Simulation summary

HSE06 predicts that trigonal Ag4 Au5 Sb1 (P3m1, No. 156) has a computed band gap of 0.00 eV.
GGA-PBEsol gives orthorhombic Hg1 Mn3 S4 (Pmm2, No. 25) (remark: not the ground state) a computed band gap of 0.00 eV.
HSE06 gives WP2 (Cmc21) (+3.6% shear strain between [100] and [001]) a computed band gap of 0.00 eV. Experimentally, unstrained WP2 (Cmc21) has a band gap of 0 eV (a metal, no gap).
GW (G0W0@r²SCAN) predicts that La2TaNbO8 (P2) (+0.75% shear strain between [100] and [010]) has a computed band gap of 5.39 eV.
GGA-PBEsol predicts that hexagonal Ir1 La3 Ni2 Pb3 (P-62m, No. 189) has a computed band gap of 0.00 eV.
MVS gives tetragonal Ag1 Al5 Cu4 (P4/mmm, No. 123) a computed band gap of 0.00 eV.
r²SCAN predicts that rhombohedral B1 C2 V6 (R-3, No. 148) (ε_biax = +1% in the (0001) plane, all other strains zero) has a computed band gap of 0.00 eV.
HSE06+D3(BJ) gives monoclinic C₅H₄Br₂OS₂ (C2/c, No. 15) (at 3 GPa) a computed band gap of 3.28 eV.
HSE06 predicts that Li2BaCrO4 (I-42m) (spins up-down-up-down) has a computed band gap of 3.62 eV.
PBEsol+DMFT predicts that monoclinic C1 Co1 Ge1 Sc2 (C2/m, No. 12) has a computed band gap of 0.00 eV.
GGA-PBEsol gives monoclinic Co2 Cu1 Fe1 Ge8 La4 (Cm, No. 8) (ε_biax = -4.5% in the (001) plane, all other strains zero) a computed band gap of 0.00 eV.
GGA-PBEsol predicts that Fe7Al2 (P-3m1) has a computed band gap of 0.00 eV.
LDA gives orthorhombic Mo1 N3 Ti2 (Immm, No. 71) a computed band gap of 0.00 eV.
GAM gives tetragonal Al3 Mo1 Ru2 (P4/mmm, No. 123) a computed band gap of 0.00 eV.
r²SCAN predicts that rhombohedral Fe1 La2 Ni1 O6 (R-3, No. 148) (remark: doubtful: the run may have ended in a false, metastable or unconverged electronic or spin state) has a computed band gap of 0.00 eV.
PBE0 gives rhombohedral Bi1 Li1 O6 Sc2 (R3, No. 146) (ordered, space group R3, 75% unlike pairs) a computed band gap of 4.68 eV.
r²SCAN gives Ca4Ni4Al (C2/m) (-0.75% biaxial strain in the (010) plane) a computed band gap of 0.00 eV.
TASK gives monoclinic Cd2 O5 U1 (C2/c, No. 15) ((001) plane strained biaxially by +3%) a computed band gap of 2.39 eV.
PBEsol+SOC predicts that tetragonal Bi1 O2 Y2 (I4/mmm, No. 139) has a computed band gap of 0.00 eV. Experiment gives it a band gap of 0 eV (a metal, no gap).
rev-vdW-DF2 gives trigonal Br6 Cd1 Pb2 (P-31m, No. 162) (-1% [11-20] uniaxial strain) a computed band gap of 2.71 eV.
GGA-PBEsol gives hexagonal Ge1 La1 (P6₃/mmc, No. 194) (relaxed from the NiAs structure type) a computed band gap of 0.00 eV. As measured, Ge1 La1 (Pnma) has a band gap of 0 eV (metallic, no gap).
vdW-DF2 predicts that monoclinic La1 Mo1 O4 (C2/c, No. 15) has a computed band gap of 0.00 eV.
r²SCANh gives trigonal Hf1 S3 Se5 Sn3 (P3m1, No. 156) ((0001) plane strained biaxially by +1%) a computed band gap of 1.56 eV.
B3LYP predicts that orthorhombic K2 Li1 Sb1 (Cmcm, No. 63) has a computed band gap of 1.92 eV.